Crystal & Space group & Case & Theory & Remark & Result & experiment \\
\hline
SnGe$_4$C & I-4m2 & +1.5% biaxial strain in the (001) plane, other dimensions held & DFT-HSE06 & doubtful: the average over energy may be far from the value at the Fermi level itself, and can even change the other way & density of states within about 0.2 eV of the Fermi level 0.080 states/eV per atom & - \\
MgScPtAu & F-43m & - & PET-OMAD-S (machine-learned potential) & without LO-TO splitting & highest zone-center phonon frequency 271 cm-1 & - \\
BeZnTeS & Cm & - & DFT-r2SCAN & - & mean distance from S to its 4 nearest neighbours 2.255 Å; mean distance from Te to its 4 nearest neighbours 2.537 Å & - \\
Mg3Ta2NbPt6 & Cmmm & - & HSEsol & - & density of states within about 0.4 eV of the Fermi level 0.286 states/eV per atom; highest zone-centre vibration of the computed cell 331.5 cm⁻¹ & - \\
Ti$_4$W & I4/m & - & DFT-HSE06 & - & formation energy 0.08 eV/atom & - \\
Te & R-3 & at 0.5 GPa & DFT-r2SCAN & - & volume 35.6 Å³/atom & Te (P3221) at ambient pressure: volume 33.77 Å³/atom (diffraction) \\
Be$_3$ZnSeTe$_3$ & R3m & - & DFT-PBEsol & - & calculated band gap 1.33 eV & - \\
CaPd$_2$ & Imma & - & SG4 & - & density of states within about 0.2 eV of the Fermi level 0.569 states/eV per atom & - \\
MgBr$_2$ & R-3m & - & r2SCAN+D3(BJ) & - & formation energy -1.91 eV/atom & MgBr2 (P-3m1): formation enthalpy -524.2 kJ/mol, or -1.811 eV/atom (powder, 298 K, solution calorimetry) \\
FeNi$_4$ & Immm & - & DFT-r2SCAN & - & volume 10.8 Å³/atom & - \\
ordered GaTe$_{0.5}$S$_{2.5}$ & P1 & - & DFT-PBEsol & - & formation energy -0.38 eV/atom & - \\
NbCu$_2$ & P6/mmm & - & DFT-HSE06 & - & calculated band gap 0.00 eV & - \\
Ga$_4$NP$_2$Sb & P3m1 & -1% uniaxial strain along [1-100] & AM05 & - & calculated band gap 0.00 eV & - \\
Au2CaGeSe2Te2 & C2 & - & DFT-PBEsol & without LO-TO splitting & highest zone-center phonon frequency 255 cm-1 & - \\
Ag2Pd3Zn & P4/mmm & - & DFT-HSE06 & - & formation energy -0.37 eV/atom & - \\
ScInS$_2$ & P6$_3$/mmc & -3% biaxial strain in the (0001) plane & r2SCANh & - & volume 21.5 Å³/atom & - \\